First-principles data

Within RPBE, NiAu (#166) (ε_biax = -3% in the (0001) plane) is found to have a calculated energy gap of 0.0 eV.

RuIr (#187) (-3% (0001) biaxial strain, out-of-plane dimension fixed) was studied in GGA-PBEsol, where its calculated energy gap equals 0.0 eV.

Within DFT-LDA, YGa2N3 (P3m1) is found to have a calculated energy gap of 1.6 eV.

alpha-SrMnO₃ (#194) (ε_biax = -1.5% in the (0001) plane) was studied in GGA-PBE (remark: not the ground state), where its calculated energy gap equals 0.5 eV. Experiment gives SrMnO3 (4H hexagonal perovskite, P63/mmc) a band gap of 2.5 eV (film, UV-Vis transmission).

Within HSE06@PBE, ordered Mg₀.₅Zn₀.₅SiO₃ (#26) (lattice fixed to that of MgZnGe₂O₆) is found to have a calculated energy gap of 4.6 eV.

ordered In₁.₅Al₀.₅O₃ (#8) (P = 4 GPa) was studied in mBJ, where its calculated energy gap equals 3.5 eV.

In₂Ga₃AlN₆ (#8) (ε_biax = -3% in the (001) plane) was studied in HSE06@PBE, where its calculated energy gap equals 2.2 eV.

Within PBE0, Ta₃VO₁₀ (#6) (+2% (001) biaxial strain, out-of-plane dimension fixed) is found to have a calculated energy gap of 3.5 eV.

ScAlN2 (Cm) was studied in RPBE, where its calculated energy gap equals 1.4 eV.

IrRhPt₆ (#187) (ε_biax = -1.2% in the (0001) plane) was studied in GGA-PBEsol, where its calculated energy gap equals 0.0 eV.

2H-WSe₂ (#194) was studied in HSE06@PBE, where its calculated energy gap equals 1.4 eV. In the lab, WSe2 (P63/mmc) shows a band gap of 1.2 eV (2H, bulk, indirect).

ScCdInO4 (R3m) (-2% biaxial strain in the (11-20) plane) was studied in GGA-PBE, where its calculated energy gap equals 1.2 eV.

Cs₂LiBiBr₆ (#123) was studied in HSE06 hybrid DFT, where its calculated energy gap equals 1.4 eV.

ordered Hf₀.₅Zr₀.₅O₂ (#88) (ε_[001] = -0.8%, uniaxial) was studied in GGA-PBE, where its calculated energy gap equals 4.3 eV.

Within TPSS, ordered GaAs₀.₂₅Sb₀.₇₅ (#8) (P = 0.5 GPa) is found to have a calculated energy gap of 0.0 eV. Measurements on GaAs0.25Sb0.75 (alloy, F-43m) at ambient pressure find a band gap of 0.68 eV (polycrystal, 300 K, optical).

Within HSE06@PBE, Ga₅InN₆ (#156) (ε_biax = +1% in the (0001) plane) is found to have a calculated energy gap of 1.9 eV.

Within PBE0, ZrWO₅ (#5) (chemically ordered, C2) is found to have a calculated energy gap of 3.6 eV.

Al5P2As3 (Imm2) (on the lattice of Ga5P2As3) was studied in WC, where its calculated energy gap equals 1.3 eV.

Within DFT-LDA, ordered BiTe₀.₂₅Se₀.₇₅ (#166) is found to have a calculated energy gap of 0.0 eV.

HfC (Fm-3m) (on the lattice of NbC) was studied in r2SCAN meta-GGA, where its calculated energy gap equals 0.0 eV.

Within HSE06 hybrid DFT, Pb₂TiSnO₆ (#107) is found to have a calculated energy gap of 4.1 eV.

Tl2TeCl6 (Fm-3m) (+2% uniaxial strain along [001], other dimensions held) was studied in PBE0@PBE, where its calculated energy gap equals 3.7 eV.

Within GGA-PBE, TiSe₂O₆ (#14) (ε_biax = -1.5% in the (100) plane) is found to have a calculated energy gap of 2.5 eV.

Within rev-vdW-DF2, Hf2ZrTi2N5 (Cm) (+1.2% biaxial strain in the (010) plane) is found to have a calculated energy gap of 0.0 eV.

Within GGA-PBE, o-HfO₂ (#29) is found to have a calculated energy gap of 4.4 eV. Experimentally, HfO2 (phase not stated) has a band gap of 6.0 eV.

WTi₃O₈ (#12) (ε_biax = +2% in the (001) plane) was studied in r2SCAN meta-GGA, where its calculated energy gap equals 0.0 eV.

ordered Mg₀.₅Cd₀.₅ZnSiO₄ (#5) (-1.5% (010) biaxial strain, out-of-plane dimension fixed) was studied in PBE0@PBE, where its calculated energy gap equals 5.3 eV.

Within GGA-PBE, S₂MoO₉ (#65) is found to have a calculated energy gap of 0.0 eV.

Within r2SCAN+D3(BJ), cinnabar-type HgSe is found to have a calculated energy gap of 0.8 eV. In the lab, HgSe (F-43m) shows a band gap of 0.0 eV (zero-gap material).

Within GGA-PBE, a sheet of SnO2 (+2% uniaxial strain in its plane, at right angles to a shortest lattice vector, other dimensions held) is found to have a calculated energy gap of 2.4 eV.

Within DFT-LDA, ZrCrMo₄N₆ (#156) is found to have a calculated energy gap of 0.0 eV.

Within GGA-PBEsol, ordered AlAs₀.₅Sb₀.₅ (#31) (lattice fixed to that of Ga₂AsSb) is found to have a calculated energy gap of 0.7 eV.